First-principles data

[SevenNet-l3i5 (machine-learned potential)] Ga₄InN₃Sb₂ (R3m, no. 160): formation energy from the elements = 0.00 eV/atom
[PBEsol] TlGeSbI₆ (P312, no. 149) (remark: without LO-TO splitting): ω_max(Γ) = 155 cm^-1
[SCAN] Ga3AlN4 (Cm): calculated minimum direct energy gap = 1.231 eV [experiment: Ga3AlN4 (alloy, P63mc): band gap = 3.95 eV (film, 106 nm, 300 K, spectroscopic ellipsometry)]
[OFR2] B19 MoRh (Pmma): atomic volume = 14.3 A^3/atom
[PET-MAD-S 1.6 (machine-learned potential)] InHg₂AgSe₄ (I-42m, no. 121), -1% biaxial strain in the (001) plane: energy relative to the unstrained structure = 0.576 meV atom⁻¹, mean in-plane normal stress in the tension-positive convention = -0.320 GPa
[PET-OMat-S+D3(BJ) (machine-learned potential)] ordered K₀.₅Li₂.₅Bi (P3m1, no. 156) (remark: without LO-TO splitting): ω_max(Γ) = 431 cm^-1
[PBEsol] Cs2Rb2OIBr (I4mm) (remark: without LO-TO splitting): ω_max(Γ) = 238 cm^-1
[r2SCAN] TlZr₄Sc (Cmmm, no. 65): ρ = 7.368 g cm⁻³, average distance from each atom to its closest neighbor = 3.087 Å, cell parameter a = 4.441 Å, cell parameter along the b axis = 14.54 Å, c = 4.286 Å, avg. NN distance at the Tl site (12 neighbors) = 3.234 Å